1. NbMo intermetallic (space group Cmmm), (010) facet, t_film = 4.6 Å: r²SCAN γ_surf 2.60 J m⁻²
2. scandium indium gallium oxide (Sc2InGaO6) (space group R3): r²SCAN atomic volume 11.4 Å³/atom
3. CaCdZn intermetallic (space group Ima2), (010) facet, t_film = 16.0 Å: RPBE+D3 WF 2.73 eV
4. GeO2 (space group P63/mmc): rigid-ion Morse (force field) atomic volume 20.8 Å³/atom; vs experiment: GeO2 (P42/mnm): volume = 9.23 Å³/atom (diffraction)
5. HfZrO4 (space group Pmmn), (010) surface, 7.1 Å film: DFT-LDA mean NN distance 1.997 Å, film thickness measured between the outermost atomic centers 5.630 Å, shortest interatomic contact 1.966 Å
6. lead cadmium selenide (Pb3Cd2Se5) (space group C2/m): GGA-PBEsol atomic volume 26.0 Å³/atom
7. Ga4Se3S (space group P3m1), neutral selenium vacancy defect (VSe) (site 3 of 3), supercell of 32 atoms: HSE theoretical largest spacing between adjacent energy levels near the Fermi level 0.855 eV, theoretical electronic gap between occupied and empty levels 0.855 eV
8. Ga2CO (space group R3m): GGA-PBEsol mean density of states in a window of roughly ±0.2 eV centred on EF 0.127 states/eV per atom, VRH shear modulus G 57.19 GPa, Hill-averaged Young's modulus 151.4 GPa, elastic stiffness coefficient c11 251.9 GPa, elastic stiffness coefficient c12 139.7 GPa, elastic stiffness coefficient c13 70.66 GPa
9. copper antimonide (Cu2Sb) (space group P4/nmm), neutral copper vacancy defect (VCu) (9-fold site), supercell of 24 atoms: GGA-PBE average nearest-neighbor outward relaxation at the defect site -0.032 Å, maximum atomic displacement in the host lattice 0.079 Å
10. Li3TlTe2Se (space group P4/mmm): revPBE formation enthalpy -0.57 eV per atom
11. V2MnFe (space group P4/mmm), (110) surface, 6.0 Å film: r²SCAN (remark: doubtful) WF 4.51 eV
12. 2H-WS2, two-dimensional structure, number of layers: 1: rev-vdW-DF2 cleaving energy 0.37 J m⁻²